Simulation summary

Crystal  Symmetry  Case  Functional  Remark  Result  experiment
wurtzite InP  -  uniaxial [0001] strain of -1%  r2SCAN+D4  doubtful  ε∞ (isotropic average) 9.224  unstrained InP (F-43m): electronic permittivity 9.6 (table mostly at 300 K)
In1 O6 Sc1 Zn3  R3m, rhombohedral  -  GGA-PBEsol  -  E_f -1.92 eV/atom  -
red HgI2  -  +1.2% (001) biaxial strain  vdW-DF-cx  doubtful: it relaxed to a cell whose proportions differ from the given one's by over 8%  calculated direct band gap 1.094 eV  unstrained HgI2 (P42/nmc): band gap 2.13 eV
Cu6MgO4  P63mc  -  GGA-PBE  -  mean atomic volume 11.6 Å^3/atom  -